Computed values

| compound | space group | method | volume [Å³/atom] | observed |
|---|---|---|---|---|
| SrY7 intermetallic | #225 | r²SCAN | 35.8 | - |
| C17H14ClIO2S | #2 | r2SCAN+rVV10 | 10.8 | - |
| Na3Ce2MnS6 (sodium cerium manganese sulfide) | #12 | r²SCAN | 22.7 | - |
| C12H11NO3S2 | P-1 | r2SCAN+rVV10 | 9.7 | - |
| K2CeI2Cl4 | C2/m | r2SCAN+rVV10 | 34.7 | - |
| Co2Rh5Pt2 intermetallic | #12 | r²SCAN | 13.7 | - |
| At6Cs2Pd | #225 | r2SCAN+rVV10 | 42.3 | - |
| AsCoTe | #31 | r²SCAN | 18.4 | - |
| ScCo2Zn intermetallic | #63 | r²SCAN | 13.8 | - |
| Ba2PtIn3 intermetallic | #8 | r²SCAN | 30.7 | - |
| NiRh3B2 (nickel rhodium boride) | #12 | r²SCAN | 11.3 | - |
| ordered BaZn3Ga0.5Al0.5 | #12 | r²SCAN | 22.8 | - |
| Sr3AgBiO6 (strontium silver bismuth oxide) | #167 | r²SCAN | 15.5 | - |
| Ba4CaMn2O9 (barium calcium manganese oxide) | #150 | r2SCAN+U | 15.2 | - |
| AtHORa2 | #12 | r2SCAN+rVV10 | 31.5 | - |
| CdScF5 (cadmium scandium fluoride) | #15 | r²SCAN | 15.1 | - |
| Sr3PbBr8 | C222 | r2SCAN+rVV10 | 39.5 | - |
| F4Mn3O2 | #2 | r2SCAN+U | 11.7 | - |
| VMnGa5 intermetallic | #65 | r²SCAN | 15.0 | - |
| C4NiS8Ta8 | #166 | r²SCAN | 15.3 | - |
| NbNi12Si3 (niobium nickel silicide) | #123 | r²SCAN | 10.8 | - |
| CaCoO12P4 | #15 | r2SCAN+U | 12.9 | - |
| Mg3Au2Al7 intermetallic | #166 | r²SCAN | 18.2 | - |
| NSe3Ti3 | #11 | r²SCAN | 17.1 | - |
| ordered Mg0.5Zn0.5In | #166 | r²SCAN | 21.9 | - |
| RbK2InSb2 (rubidium potassium indium antimonide) | #72 | r2SCAN+rVV10 | 40.9 | - |
| LiTlPdF6 | P42nm | r²SCAN | 13.4 | - |
| YRuSn3 intermetallic | #107 | r²SCAN | 24.3 | - |
| KTmSnCl6 (potassium thulium tin chloride) | #149 | r2SCAN+rVV10 | 30.9 | - |
| CoRh8 | I4/mmm | r²SCAN | 13.5 | - |
| GeI2 | #166 | r2SCAN+rVV10 | 35.7 | GeI2 (P-6m2): volume 32.94 Å³/atom (diffraction) |
| HoYCr2O8 (holmium yttrium chromium oxide) | #22 | r2SCAN+U | 13.1 | - |